{"compound": "CsRhHgAs", "space_group": "P4/nmm, no. 129", "method": "r2SCAN", "volume [Å^3/atom]": 29}
{"compound": "rubidium hexafluorophosphate (RbPF6)", "space_group": "C2/c, no. 15", "method": "PBE", "volume [Å^3/atom]": 17}
{"compound": "alpha-manganese(II) sulfide", "space_group": "Fm-3m, no. 225", "method": "HSE06", "volume [Å^3/atom]": 18, "lab value": "volume 17.82 Å³/atom (diffraction)"}
{"compound": "lead chlorobromide (PbBrCl)", "space_group": "Pnma, no. 62", "method": "HSEsol", "volume [Å^3/atom]": 27}
{"compound": "CaCdHf2O6", "space_group": "Pmn2_1, no. 31", "method": "r2SCANh", "volume [Å^3/atom]": 12}
{"compound": "SrMn2O4", "space_group": "P2_1/c, no. 14", "method": "r2SCAN+U+rVV10", "volume [Å^3/atom]": 13}
{"compound": "ZnCo2MnO4", "space_group": "Pmn2_1, no. 31", "method": "r2SCAN+U+rVV10", "volume [Å^3/atom]": 12}
{"compound": "CsCo2Se2", "space_group": "I4/mmm, no. 139", "method": "r2SCAN", "volume [Å^3/atom]": 23}
{"compound": "ZrGeSi", "space_group": "I41/amd", "method": "r2SCAN", "volume [Å^3/atom]": 18}
{"compound": "BaTc2Sb2", "space_group": "I4/mmm, no. 139", "method": "r2SCAN+rVV10", "volume [Å^3/atom]": 25}
{"compound": "Na2WTcO6", "space_group": "P2_1/c, no. 14", "method": "r2SCAN", "volume [Å^3/atom]": 11}
{"compound": "CuBeP", "space_group": "P4/nmm", "method": "r2SCAN", "volume [Å^3/atom]": 13}